With DFT (PBE), we obtain for CoMnB2 in Pmn21, No. 31 a net spin moment of 0.49 μB/atom. In experiments on Co0.5Mn0.5B (alloy, Pnma), the saturation moment per atom is 0.4245 μB (VSM).

Calculations on an ultrathin sheet of PtSe2 (+0.5% uniaxial strain in its plane, at right angles to a shortest lattice vector) with LAK (remark: doubtful) yield an electron effective mass m* of 0.32 m_0.

With rev-vdW-DF2, we obtain for PtSnTaS6 in P3m1, No. 156 (at 3 GPa) a volume of 19.1 Å³ per atom.

Calculations on MoNbTaP3 in P3m1, No. 156 (+1% biaxial strain in the (0001) plane) with PET-MAD-S 1.6 (machine-learned potential) yield a volume of 15.5 Å³ per atom.

Calculations on epsilon-FeSi in P213 with DFT (PBEsol) yield a volumetric mass density of 6.444 g cm⁻³, a mean nearest-neighbour (NN) spacing of 2.269 angstrom, an a-axis lattice constant of 4.423 angstrom and an average distance from the Fe site to its 13 nearest neighbors of 2.530 angstrom. Experimentally, FeSi (P213) has a density of 6.1 g/cm³ (300 K) and a = 4.49 Å (cubic).

With DFT (PBEsol), we obtain for InGaPAs in R3m an a-axis lattice constant of 4.081 angstrom, a unit-cell edge length c of 20.00 angstrom, a volumetric mass density of 5.017 g cm⁻³ and a mean nearest-neighbour (NN) spacing of 2.427 angstrom.

With WC, we obtain for B2 NiTi in Pm-3m an electronic DOS in a window of about ±0.2 eV centered on the Fermi energy of 1.367 states/eV per atom and a ⟨vF⟩ of 3.470 10⁵ m/s.

With PW91, we obtain for TiTaC2 in R-3m, No. 166 an electronic DOS in a window of about ±0.2 eV centered on the Fermi energy of 0.304 states/eV per atom and a ⟨vF⟩ of 6.598 10⁵ m/s.

With r²SCAN+D3(BJ), we obtain for V6Na3N11 in P4bm, No. 100 (+1.2% biaxial strain in the (100) plane) a hole conductivity effective mass (directional harmonic mean) of 1.702 m_0.

With SevenNet-l3i5 (machine-learned potential), we obtain for orthorhombic CrLuO3 (remark: not the ground state; without LO-TO splitting) a highest optical phonon frequency at Γ of 670 cm⁻¹.

Calculations on B27 TiSi (at 6 GPa) with DFT (PBE) yield an electronic DOS in a window of about ±0.2 eV centered on the Fermi energy of 0.296 states/eV per atom.

Calculations on cubic SnTiO3 in Pm-3m (on the lattice of PbTiO3) with DFT (PBE) yield a theoretical band gap Eg of 1.14 eV. When unstrained SnTiO3 (R-3) is measured, the band gap is 1.82 eV (powder, diffuse reflectance).

With DFT (PBEsol), we obtain for Pd2Co2RuSi10 in I4mm, No. 107 (at 12 GPa) a volume of 13.3 Å³ per atom.

With DFT (PBEsol), we obtain for AlTlAs2 in P4/mmm, No. 123 (at 4.5 GPa) a theoretical band gap Eg of 0.00 eV.

With HSE06 hybrid DFT, we obtain for pyrophanite (TiMnO3) in R-3 (remark: not the ground state) a theoretical band gap Eg of 3.09 eV.

Calculations on Ti3WCN3 in P3m1, No. 156 (+1.5% uniaxial strain along [11-20]) with DFT (PBE) yield an average transverse strain of -0.288 %.

With r2SCAN meta-GGA, we obtain for Cu3K3As2 in R-3m, No. 166 (+3% biaxial strain in the (0001) plane) an electron effective mass m* of 0.44 m_0.

With DFT (PBE), we obtain for ZrSiSe in P4/nmm a B0 of 100 GPa. Experiment gives ZrSiSe (P4/nmm) a bulk modulus of 80 GPa (tetragonal P4/nmm, 298 K, Birch-Murnaghan fit, B0' = 16, high-pressure synchrotron XRD).

Calculations on SnGe3Si2N8 in Pm with MACE-MPA-0 (machine-learned potential) yield a ΔHf of -0.36 eV/atom.

Calculations on ordered Sn0.25Si0.5Ge0.25O2 in C2, No. 5 with PET-OMat-S (machine-learned potential) yield a volume of 16.2 Å³ per atom.

With r2SCAN meta-GGA, we obtain for Hg3Cd2ZnS3Te3 in Cm, No. 8 (-0.5% biaxial strain in the (001) plane) a volume of 29.1 Å³ per atom.

With DFT (PBEsol), we obtain for Cu2Ni in Immm, No. 71 a volume of 11.0 Å³ per atom.

With PBE+D3, we obtain for wurtzite CdS in P63mc (-1.2% uniaxial strain along [0001]) a strain energy of 0.812 meV per atom and an axial stress under uniaxial loading (tensile positive) of -0.725 GPa.

With r2SCAN meta-GGA, we obtain for AgW in Pmma, No. 51 a theoretical band gap Eg of 0.00 eV.